First-principles data

[r2SCAN+rVV10] alpha-MnTe: averaged Mn self-IFC = 52 N/m, averaged Te self-IFC = 87 N/m
[r2SCAN with spin–orbit coupling] TbSF [P4/nmm]: undoped Seebeck coefficient at 900 K = -435 μV/K
[r2SCAN with spin–orbit coupling] Sr6YGa(BO3)6 [R-3], holes (remark: The holes are so heavy that they may hop rather than move in bands, which the calculation assumes): peak thermoelectric power factor per relaxation time at 300 K = 5.6 ×10¹⁰ W/(m K² s), peak thermoelectric power factor per relaxation time at 600 K = 6.0 ×10¹⁰ W/(m K² s), peak thermoelectric power factor per relaxation time at 900 K = 5.5 ×10¹⁰ W/(m K² s)
[DFT (r2SCAN)] Sn2O(CN2) [Pccn]: static relative permittivity = 34.7
[DFT (r2SCAN)] KGaP4O12 [C2/m]: ωLO,max = 1333 cm-1
[r2SCAN+rVV10] Ba2MnAlS5 [Cmc21] (remark: has imaginary modes; without LO-TO splitting): highest optical phonon frequency at Γ = 495 cm-1
[DFT (r2SCAN)] Ca2SnO4 [Pbam]: vibrational Helmholtz free energy at 50 K = 62 meV atom⁻¹, vibrational Helmholtz free energy at 100 K = 61 meV atom⁻¹, vibrational Helmholtz free energy at 200 K = 53 meV atom⁻¹, vibrational Helmholtz free energy at 298 K = 37 meV atom⁻¹, vibrational Helmholtz free energy at 600 K = -48 meV atom⁻¹, vibrational Helmholtz free energy at 1000 K = -217 meV atom⁻¹
[r2SCAN with spin–orbit coupling] Sr6ZrO8 [Fm-3m], electrons: Seebeck coefficient (1e+18 cm⁻³ doping, 900 K) = -707 μV/K, Seebeck coefficient (1e+19 cm⁻³ doping, 900 K) = -509 μV/K, Seebeck coefficient (1e+20 cm⁻³ doping, 900 K) = -315 μV/K, Seebeck coefficient (1e+21 cm⁻³ doping, 900 K) = -141 μV/K
[DFT (r2SCAN)] TbS2 [P21/c], at 300 K: third-order force as a percentage of the second-order force for classical thermal displacements = 15, percentage contribution of four-phonon processes to the scattering of heat-carrying phonons = 5, percentage of lattice thermal conductivity from wave-like tunnelling = 6
[PBEsol with spin–orbit coupling] ThCo [Cmcm]: a-axis resistivity at 300 K = 15 μΩ cm, ρ (I ∥ b) at 300 K = 33 μΩ cm, electrical resistivity along the c axis at 300 K = 15 μΩ cm
[r2SCAN+U] Y2NiRuO6 [P21/c]: vibrational Helmholtz free energy at 50 K = 63 meV atom⁻¹, vibrational Helmholtz free energy at 100 K = 62 meV atom⁻¹, vibrational Helmholtz free energy at 200 K = 53 meV atom⁻¹, vibrational Helmholtz free energy at 298 K = 37 meV atom⁻¹, vibrational Helmholtz free energy at 600 K = -50 meV atom⁻¹, vibrational Helmholtz free energy at 1000 K = -221 meV atom⁻¹
[DFT (r2SCAN)] Bi2SiO5 [C2/c]: one-dimensional r.m.s. amplitude of vibration of bismuth atoms at 298 K = 0.099 Å, one-dimensional r.m.s. amplitude of vibration of silicon atoms at 298 K = 0.088 Å, one-dimensional r.m.s. amplitude of vibration of oxygen atoms at 298 K = 0.126 Å
[r2SCAN with spin–orbit coupling] Y2Si3O3N4 [P-421m], n-type carriers: peak thermoelectric power factor per relaxation time at 300 K = 3.3 ×10¹⁰ W/(m K² s), peak thermoelectric power factor per relaxation time at 600 K = 8.8 ×10¹⁰ W/(m K² s), peak thermoelectric power factor per relaxation time at 900 K = 15 ×10¹⁰ W/(m K² s)
[DFT (r2SCAN)] Ag3CuS2 [I41/a]: specific heat at constant volume at 298 K = 0.314 kJ/(kg K)
[DFT (r2SCAN)] SrYAgSeS2 [Cmcm]: electronic part of the relative permittivity (εel) = 5.90, vibrational part of the static dielectric constant = 11.9, n = 2.43, birefringence = 0.158, below-gap reflectance = 0.174, electronic polarizability = 21.7 Å³ per formula unit
[r2SCAN+U] Cs4CaNi3F12 [R-3m]: averaged Cs self-IFC = 44 N/m, averaged Ca self-IFC = 149 N/m, averaged Ni self-IFC = 231 N/m, averaged F self-IFC = 87 N/m
[r2SCAN with spin–orbit coupling] MgGa2Te4 [I-4], holes: peak thermoelectric power factor per relaxation time at 300 K = 7.4 ×10¹⁰ W/(m K² s), peak thermoelectric power factor per relaxation time at 600 K = 21 ×10¹⁰ W/(m K² s), peak thermoelectric power factor per relaxation time at 900 K = 35 ×10¹⁰ W/(m K² s)
[r2SCAN+U] Ba2CoTiO6 [C2/m]: averaged Ba self-IFC = 97 N/m, averaged Co self-IFC = 344 N/m, averaged Ti self-IFC = 358 N/m, averaged O self-IFC = 167 N/m
[DFT (r2SCAN)] LaInPO [R-3m]: La c-axis RMS displacement at 298 K = 0.075 Å, rms displacement of La perpendicular to c at 298 K = 0.071 Å, In c-axis RMS displacement at 298 K = 0.086 Å, rms displacement of In perpendicular to c at 298 K = 0.094 Å, P c-axis RMS displacement at 298 K = 0.087 Å, rms displacement of P perpendicular to c at 298 K = 0.081 Å
[DFT (r2SCAN)] ZnAlAsS [R3m]: one-dimensional r.m.s. amplitude of vibration of zinc atoms at 298 K = 0.107 Å, one-dimensional r.m.s. amplitude of vibration of aluminum atoms at 298 K = 0.090 Å, one-dimensional r.m.s. amplitude of vibration of arsenic atoms at 298 K = 0.086 Å, one-dimensional r.m.s. amplitude of vibration of sulfur atoms at 298 K = 0.089 Å
[HSE06 with spin–orbit coupling] AgCuCdGeSe4 [I-4], electrons: peak thermoelectric power factor per relaxation time at 300 K = 1.2 ×10¹⁰ W/(m K² s), peak thermoelectric power factor per relaxation time at 600 K = 3.2 ×10¹⁰ W/(m K² s), peak thermoelectric power factor per relaxation time at 900 K = 8.4 ×10¹⁰ W/(m K² s)
[r2SCAN+rVV10] CrNbS5 [P21/m], at 300 K (remark: metallic, and in good metals electrons carry most of the heat; the lattice part leaves out scattering by electrons, so may be too high): lattice thermal conductivity along the a axis within a single 100 nm grain = 1.6 W/m·K, κL along b in a single 100 nm grain = 11 W/m·K, κL along c in a single 100 nm grain = 3.4 W/m·K
[DFT (r2SCAN)] pyrite-type SnN2: one-dimensional r.m.s. amplitude of vibration of tin atoms at 0 K = 0.029 Å, one-dimensional r.m.s. amplitude of vibration of nitrogen atoms at 0 K = 0.048 Å
[DFT (r2SCAN)] HfZr3O8 [I-42m]: thermal-expansion term (dE_g/dT)_TE at 300 K = -0.07 meV/K, implicit (lattice dilation) part of the zero-point bandgap correction = -27 meV, lattice-expansion term of the band-gap renormalisation at 300 K = -38 meV
[r2SCAN with spin–orbit coupling] Pt3In2 [P63/mmc] (remark: The undoped crystal's own electrons and holes change the coefficient by 10 μV/K or more up to 10²¹ per cm³ at 300 K, up to 10²¹ at 600 K and up to 10²¹ at 900 K, and the second set's often at heavier doping and lower temperature too. Those values, of which some even have their sign reversed, hang on the overlap, and on giving electrons and holes the same relaxation time): undoped Seebeck coefficient at 300 K = 3 μV/K, undoped Seebeck coefficient at 600 K = 0 μV/K, undoped Seebeck coefficient at 900 K = -8 μV/K
[DFT (r2SCAN)] BaSF [C2/m]: average frequency weighted by the Ba partial VDOS = 99 cm-1, average frequency weighted by the S partial VDOS = 201 cm-1, average frequency weighted by the F partial VDOS = 223 cm-1
[DFT (r2SCAN)] BiNbO4 [C2/c], at 300 K: phonon frequency below which 50% of the heat is carried for a grain size of 100 nm = 115 cm-1, phonon frequency below which 90% of the heat is carried for a grain size of 100 nm = 423 cm-1
[DFT (r2SCAN)] Rh2O3 [Pbcn], at 300 K: phonon frequency below which 50% of the heat is carried for a grain size of 100 nm = 138 cm-1, phonon frequency below which 90% of the heat is carried for a grain size of 100 nm = 238 cm-1
[hybrid DFT (HSE06)] SrSi7P10 [P1]: electronic part of the relative permittivity (εel) = 9.52, n = 3.08, birefringence = 0.093, below-gap reflectance = 0.260, electronic polarizability = 64.7 Å³ per formula unit
[HSE06 with spin–orbit coupling] AgCu2TaS4 [P-42m], holes: Seebeck coefficient (1e+18 cm⁻³ doping, 900 K) = 724 μV/K, Seebeck coefficient (1e+19 cm⁻³ doping, 900 K) = 526 μV/K, Seebeck coefficient (1e+20 cm⁻³ doping, 900 K) = 330 μV/K, Seebeck coefficient (1e+21 cm⁻³ doping, 900 K) = 148 μV/K
[DFT (r2SCAN)] BaMg(CO3)2 [R-3c]: electronic part of the relative permittivity (εel) = 2.69, vibrational part of the static dielectric constant = 7.65, n = 1.64, birefringence = 0.171, below-gap reflectance = 0.059, electronic polarizability = 10.5 Å³ per formula unit [expt.: refractive index 1.519 (at 589 nm, along c, 298 K, immersion)]
[r2SCAN+U+rVV10] CsCrCl3 [C2/c]: average frequency weighted by the Cs partial VDOS = 53 cm-1, average frequency weighted by the Cr partial VDOS = 182 cm-1, average frequency weighted by the Cl partial VDOS = 161 cm-1